Calculated properties

With DFT-r2SCAN, we obtain for CrAgTeF2 (#123) (↑↑↓) a density of states within about 0.4 eV of the Fermi level of 0.237 states/eV per atom, a spin polarisation near the Fermi level of 9.54 % and a largest spin moment on one atom of 3.350 μB.
With DFT-r2SCAN, we obtain for the copper vanadium aluminum oxide Cu2VAlO4 (#164) a volume of 10 Å³ per atom.
With DFT-HSE06, we obtain for ZrMgNa2SeS3 (#1) a calculated band gap of 1.7 eV.
Calculations on the bismuth indium oxide BiInO3 (#33) (under uniaxial strain of -0.8% in the [010] direction) with PET-OMAD-S (machine-learned potential) yield a volume of 14 Å³ per atom. Measurements on unstrained BiInO3 (Pna21) find a volume of 13.99 Å³/atom (diffraction).
Calculations on YNiIn (P-62m) with DFT-PBEsol yield a calculated band gap of 0.0 eV.
Calculations on Pu2O2S (#164) (under uniaxial strain of +1.6% in the [0001] direction) with DFT-PBEsol yield a net moment of 2.0 μB per atom.
With DFT-PBEsol, we obtain for FePtNi14 intermetallic (#38) (-1.5% (100) biaxial strain) a lattice constant a of 8.173 Å, a lattice constant b of 4.897 Å, a lattice constant c of 8.462 Å, a density of 10.52 g/cm³, a mean distance to the nearest neighbour of 2.431 Å and a shortest distance from Fe to its first shell of neighbours of 2.436 Å.
With DFT (LDA), we obtain for SnSSe (#24) (remark: doubtful: it includes the strain energy of another functional's geometry) an energy of formation of -0.3 eV per atom.
Calculations on Sr2Pt3LiAs4 (P-4m2) with DFT-r2SCAN yield a density of 8.839 g/cm³, a mean distance to the nearest neighbour of 2.702 Å, a lattice constant a of 4.443 Å, a lattice constant c of 10.15 Å and a mean distance from the As site to its first shell of neighbours of 2.560 Å.
With MS2, we obtain for SnMnAgTlI6 (#146) a mean electron mass of 0.74 electron masses.
Calculations on the uranium rhenium boride UReB3 (#194) (+2.4% strain along the [11-20] axis, no transverse cell relaxation) with MACE-MPA-0 (machine-learned potential) yield an energy relative to the unstrained cell of 10.83 meV/atom and a uniaxial stress, positive in tension of 12.39 GPa.
With DFT (LDA), we obtain for Lu2Te3 (R-3m) a calculated band gap of 0.8 eV.